First-principles data

- Ta2Os (space group P-3m1): PBEsol K_0 279 GPa
- beta-GaTe: rVV10 volume 31.7 Å³ per atom [expt.: GaTe (C2/m): volume 29.94 Å³/atom (diffraction)]
- Mn2P (space group P4/nmm): r²SCAN (remark: not the ground state) calculated E_gap 0.00 eV [expt.: Mn2P (P-62m): band gap 0 eV (a metal, no gap)]
- spinel CdAl2O4: PBEsol mean electronic dielectric constant ε_∞ 3.769, directionally averaged long-wavelength refractive index 1.941, birefringence Δn (n_e − n_o) 0.000
- Ba3In2O6 (space group I4/mmm), +4.5% shear strain between [110] and [001]: PBEsol frequency of the lowest Γ-point optical mode (negative values denote imaginary frequencies) 55.67 1/cm
- Sn2Si7C (space group R3m), -1.5% biaxial strain in the (0001) plane: PBEsol frequency of the lowest Γ-point optical mode (negative values denote imaginary frequencies) 44.55 1/cm
- CsI3 (space group R-3m): AFQMC cohesive energy 2.157 eV per atom
- In5GaSe3S3 (space group P3m1), +1.5% biaxial strain in the (0001) plane: rVV10 energy relative to the unstrained structure 3.043 meV atom⁻¹, direction-averaged in-plane stress σ_ip (positive for tension) 1.130 GPa